Y₄PSe₃ (Pm3̄m, No. 221) by PBE => ΔHf -1.79 eV atom⁻¹
B₇N₂P₃As₂ (Imm2, No. 44) by PBE => ΔHf -0.11 eV atom⁻¹
MgSn2ZnO4 (P4mm) by r²SCAN+rVV10 => ΔHf -1.66 eV atom⁻¹
Mn₂Fe₂PtNi₃ (Amm2, No. 38) by PBEsol => ΔHf -0.02 eV atom⁻¹
LiAsSe₂ (Cm, No. 8) by MACE-MPA-0+D3(BJ) (machine-learned potential) => ΔHf -0.61 eV atom⁻¹
TiSn₂S₄Se₂ (P3̄m1, No. 164) by LDA (remark: doubtful: it includes the strain energy of another functional's geometry) => ΔHf -0.71 eV atom⁻¹
tetragonal ZrO₂ by PBE => ΔHf -3.56 eV atom⁻¹; vs measured: ZrO2 (phase not stated): formation enthalpy -1090 kJ/mol (298 K)
SbGa₂AlP₄ (P4̄m2, No. 115) by PBEsol+D3(BJ) => ΔHf -0.07 eV atom⁻¹
NiHgF₃ (Pm3̄m, No. 221) by PBEsol => ΔHf -1.20 eV atom⁻¹
Th₂ZnN₃ (Immm, No. 71) by LDA => ΔHf -1.47 eV atom⁻¹
Cu2FeSnSe4 (I-42m) by AM05 (remark: doubtful: it includes the strain energy of another functional's geometry) => ΔHf -0.20 eV atom⁻¹; vs measured: formation enthalpy -254 kJ/mol (298.15 K, calorimetry of direct synthesis from the elements)
GaGe₂SbTe₅ (P3m1, No. 156) by PBEsol (remark: doubtful: it includes the strain energy of another functional's geometry) => ΔHf -0.11 eV atom⁻¹
Cd₄SSe₂Te (Cm, No. 8) by PET-MAD-S 1.6 (machine-learned potential) => ΔHf -0.72 eV atom⁻¹
ZrSn₂PtS₈ (C2/m, No. 12) by PET-OMAD-S (machine-learned potential) => ΔHf -0.67 eV atom⁻¹
NiSi (Pmmn, No. 59) by PET-OMat-S (machine-learned potential) => ΔHf -0.45 eV atom⁻¹; vs measured: NiSi (Pnma): formation enthalpy -85.3 kJ/mol (298 K)
PbGeMo₂Te₆ (R3, No. 146) by LDA (remark: doubtful: it includes the strain energy of another functional's geometry) => ΔHf 0.09 eV atom⁻¹
PdCoSi₂ (Pmn2₁, No. 31) by MACE-MPA-0 (machine-learned potential) => ΔHf -0.50 eV atom⁻¹
V₄GeSi₇ (C2, No. 5) by revTPSS (remark: doubtful: it includes the strain energy of another functional's geometry) => ΔHf -0.57 eV atom⁻¹
IrSi (P6₃mc, No. 186) by PET-OMAD-S (machine-learned potential) => ΔHf -0.04 eV atom⁻¹; vs measured: IrSi (Pnma): formation enthalpy -129 kJ/mol
CoV₂ (Fm3̄m, No. 225) by PBE (remark: doubtful: it includes the strain energy of another functional's geometry) => ΔHf 0.39 eV atom⁻¹
CaSnTi₂O₆ (P4/mmm, No. 123) by PBE => ΔHf -2.64 eV atom⁻¹
Al₂AsSb (P3m1, No. 156) by PBEsol => ΔHf -0.23 eV atom⁻¹
CsCl-type PbSe by LAK (remark: doubtful: it includes the strain energy of another functional's geometry) => ΔHf -0.35 eV atom⁻¹; vs measured: PbSe (Fm-3m): formation enthalpy -102.9 kJ/mol (298 K)
Cu₂GaInO₄ (P3̄m1, No. 164) by PBE => ΔHf -1.17 eV atom⁻¹
GeZr₄O₁₀ (I4/mmm, No. 139) by PBE (remark: doubtful: it includes the strain energy of another functional's geometry) => ΔHf -2.86 eV atom⁻¹
InPbSi (P6₃/mmc, No. 194) by PBEsol => ΔHf 0.34 eV atom⁻¹
YInAl₂O₆ (Cm, No. 8) by PBEsol => ΔHf -2.84 eV atom⁻¹
LuScTa₂O₈ (P2, No. 3) by MACE-MPA-0+D3(BJ) (machine-learned potential) => ΔHf -3.46 eV atom⁻¹
Ga₂Al₃P₂As₃ (Cm, No. 8) by PBEsol (remark: doubtful: it includes the strain energy of another functional's geometry) => ΔHf -0.42 eV atom⁻¹
NiPdSi₂ (P2₁/m, No. 11) by PBE => ΔHf -0.50 eV atom⁻¹
antifluorite Mg2Ge (Fm-3m) by SevenNet-0 (machine-learned potential) => ΔHf -0.28 eV atom⁻¹; vs measured: formation enthalpy -115 kJ/mol
Cd₈Se₃Te₅ (Pm, No. 6), Pm-type order, 50% pairs of dissimilar atoms by LAK (remark: doubtful: it includes the strain energy of another functional's geometry) => ΔHf -0.67 eV atom⁻¹